Calculated properties

According to revTPSS, Os in P6₃/mmc has a c33 of 912 GPa, a c44 of 282 GPa and a c66 of 283 GPa. When it is measured, the C33 is 819.9 GPa (single crystal, 300 K), the C44 is 259.2 GPa (single crystal, 300 K) and the C66 is 268 GPa (single crystal). At the r2SCAN meta-GGA level, cubic BaSnO3 in Pm-3m shows a c33 of 292 GPa, a c44 of 104 GPa and a c66 of 104 GPa. According to AM05, sphene (CaTiSiO₅) in C2/c has a c33 of 239 GPa, a c44 of 54.4 GPa and a c66 of 70.6 GPa. According to vdW-DF2, ZnAl2O4 spinel in Fd-3m has a c33 of 260 GPa, a c44 of 137 GPa and a c66 of 137 GPa. In experiments on it, the C44 is 139 GPa (spinel, single crystal, 298 K, Brillouin scattering). At the DFT (PBEsol) level, rhombohedral Sb₂Te₃ shows a c33 of 45.7 GPa, a c44 of 32.9 GPa and a c66 of 30.4 GPa. At the optB88-vdW level, B20 CoSi in P2₁3 shows a c33 of 340 GPa, a c44 of 113 GPa and a c66 of 113 GPa. Experiment gives it a C44 of 115.9 GPa (single crystal, 300 K). According to B3LYP, CsCl-type CsI in Pm3̄m has a c33 of 20.0 GPa, a c44 of 2.6 GPa and a c66 of 2.6 GPa. In the lab, CsI (Pm-3m) shows a C44 of 6.2 GPa (single crystal, 293 K, ultrasonic). According to DFT-LDA, wolframite-type MgWO4 in P2/c has a c33 of 301 GPa, a c44 of 81.4 GPa and a c66 of 54.8 GPa. According to rVV10, MnV₂O₄ in Fd3̄m has a c33 of 198 GPa, a c44 of 41.2 GPa and a c66 of 41.2 GPa. At the rVV10 level, fcc Ca in Fm-3m shows a c33 of 23.2 GPa, a c44 of 11.6 GPa and a c66 of 11.6 GPa. As measured, Ca (Fm-3m) has a C44 of 16.3 GPa (inelastic neutron scattering). According to optB86b-vdW, Ta₂AlC MAX phase in P6₃/mmc has a c33 of 334 GPa, a c44 of 156 GPa and a c66 of 113 GPa. According to vdW-DF2, topaz-OH (Al₂SiO₄(OH)₂) in Pnma has a c33 of 262 GPa, a c44 of 97.4 GPa and a c66 of 89.0 GPa. At the HSEsol level, olivine Mg₂SiO₄ shows a c33 of 340 GPa, a c44 of 84.6 GPa and a c66 of 70.8 GPa. According to HSEsol, Mn2SiO4 in Pnma has a c33 of 265 GPa, a c44 of 53.9 GPa and a c66 of 43.0 GPa. At the HSE06+D3 level, Ca(OH)2 in P-3m1 shows a c33 of 54.6 GPa, a c44 of 14.2 GPa and a c66 of 38.6 GPa. Experiment gives Ca(OH)2 (P-3m1) a C33 of 33.6 GPa (portlandite, single crystal, Brillouin spectroscopy), a C44 of 11.4 GPa (single crystal, Brillouin scattering) and a C66 of 36.3 GPa (single crystal, Brillouin scattering). According to r2SCAN meta-GGA, B2 CoAl in Pm-3m has a c33 of 323 GPa, a c44 of 159 GPa and a c66 of 159 GPa.